DFT results

spinel CdS4Yb2 by OFR2 → formation energy -1.5 eV/atom
K2Mn(SO4)2·2H2O (space group P-1) by PBE+D3 (remark: D3 may have made this false) → lattice constant a 6.550 Å, lattice constant b 7.356 Å, lattice constant c 10.719 Å, cell angle α 72.66 degrees, cell angle β 74.25 degrees, cell angle γ 69.63 degrees
3C-SiC (space group F-43m) by r2SCAN0 → isotropic shear modulus 213 GPa, isotropic Young's modulus 493 GPa, isotropic Poisson's ratio 0.159, elastic constant C11 435 GPa, elastic constant C12 144 GPa, elastic constant C13 144 GPa [experimental value: shear modulus 192 GPa (zinc blende (3C, beta), quoted earlier experiment), Young's modulus 440 GPa (3C), Poisson's ratio 0.21 (CVD, 99.9995% pure), C11 390 GPa (cubic), C12 142 GPa (cubic)]
tetragonal bismuth oxychloride by PBE0 (remark: the highest of several in any direction) → LO phonon at Γ 556 cm⁻¹
Nd2Zr2O7 (space group Fd-3m) by r2SCAN+D4 (remark: the highest of several) → LO phonon at Γ 671 cm⁻¹
SrFe2As2 (Sr-122) (space group I4/mmm) by r2SCAN+D3 → formation energy -0.7 eV/atom
Co3Sn2S2 (space group R-3m) by revPBE+D3 → volume 15 Å³/atom [experimental value: volume 15.54 Å³/atom (diffraction)]
orthorhombic yttrium orthoferrite by B3LYP (remark: in its own antiferromagnetic order) → magnetic moment 0.0 μB/atom
Heusler AlHfPd2 (space group Fm-3m) by LDA → formation energy -0.8 eV/atom
CaGa2O4 (space group Pna21) by HSE06 → calculated band gap 4.9 eV
K3SmGa3B12S12I (space group P6322), on the r2SCAN structure by an optimally tuned hybrid (remark: 4f levels left out) → calculated least direct gap 4.36 eV [experimental value: optical gap 2.35 eV (diffuse reflectance)]
BaZnOS (barium zinc oxysulfide) (space group Cmcm), r2SCAN-optimized structure by HISS → calculated least direct gap 4.35 eV